Ti2CO6 (C222) | GW (G0W0 from PBE) | computed E_g 5.4 eV
antifluorite dipotassium oxide(110) surface, 9.0 Å film | DFT-HSE06 | computed E_g 1.9 eV
Cd2AsCl (R3m, No. 160) | DFT-HSE06 | computed E_g 0.0 eV
CuInTe2 (I-42d), (110) surface, 4.3 Å film | DFT-PBEsol | computed E_g 1.0 eV [measured: bulk CuInTe2 (I-42d): band gap = 0.95 eV]
HgZnSSe(11-20) surface (P3m1, No. 156), 6.0 Å film | DFT-PBEsol | computed E_g 1.6 eV
In (Im-3m), (111) surface, 9.9 Å film | DFT-PBE | computed E_g 0.0 eV [measured: bulk In (I4/mmm): band gap = 0 eV (a metal, no gap)]
intermetallic CaLi2, film with its surfaces parallel to the (10-10) planes, about 11 Å thick, with Sr for the outermost Ca | r2SCAN+SOC | computed E_g 0.0 eV
cobalt platinum silicide CoPtSi4 (R-3m, No. 166), (11-20) surface plane, 5.9 Å film | DFT-r2SCAN | computed E_g 0.0 eV
HfSiO4 (F-43m), (110) surface, 8.8 Å film | DFT-HSE06 | computed E_g 1.8 eV [measured: bulk HfSiO4 (amorphous): band gap = 6.0 eV]
RuCoGeSi (P21, No. 4) | DFT-PBE | computed E_g 0.0 eV
ordered W0.5Mo0.5N (P3m1, No. 156) | DFT-r2SCAN | computed E_g 0.0 eV
cobalt nickel silicide CoNiSi2 (Pmn21, No. 31), (100) surface plane, 9.4 Å film | DFT (LDA) | computed E_g 0.0 eV
ordered In0.5Ga0.5Se (Cm, No. 8), two-dimensional structure, 1 layer | HSE06@PBE | computed E_g 2.4 eV
L10 PdAu(110) surface (P4/mmm, No. 123), 8.0 Å film | DFT-PBEsol | computed E_g 0.0 eV
intermetallic CoFe, film with its surfaces parallel to the (110) planes, about 8 Å thick, with Pt for the outermost Fe | DFT-PBE | computed E_g 0.0 eV
tantalum vanadium tungsten oxide TaVW2O11 (R3m, No. 160) | PBE+D3(BJ) | computed E_g 1.4 eV